First-principles data

Ag2ZnPt (P4mm), constrained to the PtAuAg2 lattice by r2SCAN+SOC => near-Fermi-level density of states (DOS, window half-width ≈ 0.2 eV) 0.283 states/eV per atom, average Fermi velocity 10.18 10⁵ m/s
ZrIn3Y3Te8 (R-3m) by GGA-PBEsol => enthalpy of formation -0.93 eV/atom
Al9TiY2 (P-3m1) by r²SCAN => enthalpy of formation -0.41 eV/atom
Ba2AlBiO6 (Fm-3m) by r²SCAN => bulk elastic modulus 147 GPa
Ca2ZnO3 (Immm) by r2SCAN+rVV10 => hole effective mass m_h* harmonically averaged over directions 1.870 m₀
PdSe2 (palladium diselenide) (P2_1/c), +1% (001) biaxial strain by rVV10 (remark: without LO-TO splitting) => highest Γ-point phonon frequency 230 cm^-1; vs lab value: unstrained PdSe2 (orthorhombic puckered pentagonal layered, Pbca): highest zone-centre phonon = 271.5 cm⁻¹ (300 K, Raman)
Al3GaP2As2 (Pmm2), at 4.5 GPa by r²SCAN => cell length a 3.878 Å, cell length b 3.878 Å, c 10.94 Å, volumetric mass density 3.659 g/cm³, mean NN distance 2.365 Å, minimum distance from Al to its nearest neighbors 2.341 Å
Co2Ga2Ge (P-3m1) by SevenNet-0 (machine-learned potential) => bulk elastic modulus 136 GPa
Co4N (tetracobalt nitride) (Pm-3m), +2% [111] uniaxial strain by GGA-PBEsol => near-Fermi-level density of states (DOS, window half-width ≈ 0.2 eV) 1.323 states/eV per atom, spin polarization around the Fermi energy -78.82 %, max. atomic spin moment m_s 1.931 μB, energy difference ΔE with respect to the unstrained lattice 2.878 meV atom⁻¹, uniaxial stress (+ tensile, − compressive) 4.629 GPa; vs lab value: Co4N (Pm-3m): ordered moment = 1.48 μB (film, for Co, 300 K, XMCD)
Al2Mo3V3C4 (P-3m1) by GGA-PBEsol (remark: without LO-TO splitting) => highest Γ-point phonon frequency 709 cm^-1
La2Ge2Se (R-3m), at 2 GPa by r²SCAN => V/N 25.3 Å3/atom
Ti2LaKO6 (C2/m), -1% [010] uniaxial strain by MACE-MPA-0 (machine-learned potential) => V/N 17.1 Å3/atom